DFT results

## Cr3 Mn1 Si4 (R3), under biaxial strain of +1.6% in the (0001) plane, other dimensions fixed
LAK results
calculated bandgap: 0.00 eV

## ordered PbS<sub>0.5</sub>Se<sub>0.5</sub>, nanosheet, under an in-plane biaxial strain of +0.5%
HSE06@PBE results
calculated bandgap: 1.78 eV

## EuSnNAs (P3m1)
DFT (r2SCAN) results
calculated bandgap: 0.00 eV

## C1 O1 S1 Si2 (Cc), -2.4% axial strain along [010] at fixed cross-section
PBE0@PBE results
calculated bandgap: 4.46 eV

## gamma-gallium selenide
GW (G0W0@PBEsol) results
calculated bandgap: 1.91 eV
lab value: band gap = 2.0 eV

## CuP2 (P21/c)
hybrid DFT (HSE06) results
calculated bandgap: 1.51 eV
lab value: band gap = 1.51 eV (optical absorption edge at room temperature)

## YAlO<sub>3</sub> (yttrium orthoaluminate) (Imma), at 9 GPa
SCAN results
calculated bandgap: 5.05 eV

## Cs2 Mn1 S2 (Ibam)
DFT-PBEsol results
remark: not the ground state
calculated bandgap: 1.15 eV

## Al3 Pt2 (P-3m1), at 15 GPa
rSCAN results
calculated bandgap: 0.00 eV

## Al3 O6 Y1 (R3), uniaxially strained by -3.6% along [0001]
GW (G0W0@PBE) results
calculated bandgap: 7.11 eV

## C2 Si1 Zr1 (R3m)
LDA (VWN) results
calculated bandgap: 0.94 eV

## Al1 C1 Mn1 V1 (P3m1), P3m1-ordered, unlike-pair fraction 17%
DFT-PBE results
calculated bandgap: 0.00 eV

## CaMgNF (I-4m2)
HSE06@PBE results
calculated bandgap: 1.99 eV

## ordered Sn<sub>0.4</sub>Ge<sub>0.2</sub>Si<sub>0.4</sub> (R3m)
DFT-PBE results
calculated bandgap: 0.00 eV

## ordered In<sub>0.5</sub>Ga<sub>0.5</sub>Se<sub>0.5</sub>Te<sub>0.5</sub>, nanosheet
DFT (LDA) results
calculated bandgap: 0.32 eV

## O3-sodium cobalt oxide (R-3m)
hybrid DFT (HSE06) results
calculated bandgap: 4.06 eV

## Ni7 Pd1 (Pmmm), (001) in-plane biaxial strain of +0.75%
DFT-PBE results
calculated bandgap: 0.00 eV

## ZrHfO4 (P-4m2), at 3 GPa
LDA (VWN) results
calculated bandgap: 4.16 eV

## InN (indium nitride) (F-43m)
hybrid DFT (HSE06) results
calculated bandgap: 0.54 eV
lab value: band gap = 0.61 eV (zincblende, direct)

## Li4NbO4 (I4/m), +3% uniaxial strain along [100]
DFT-PBE results
calculated bandgap: 0.00 eV

## rosiaite-type strontium metaantimonate
GLLB-SC results
calculated bandgap: 5.75 eV
lab value: band gap = 5.0 eV (powder, optical)

## Hf1 Mo1 O5 (Pm), (001) in-plane biaxial strain of +1.5%
mBJ results
calculated bandgap: 0.86 eV

## Si<sub>2</sub>N<sub>2</sub>O (disilicon dinitride oxide) (Cmc2<sub>1</sub>), under biaxial strain of +3.6% in the (010) plane, other dimensions fixed
HSE06@PBE results
calculated bandgap: 5.77 eV

## rock-salt titanium nitride, uniaxially strained by +3% along [001]
DFT-PBEsol results
calculated bandgap: 0.00 eV
lab value: unstrained TiN (rock-salt (B1), Fm-3m): band gap = 0 eV (a metal, no gap)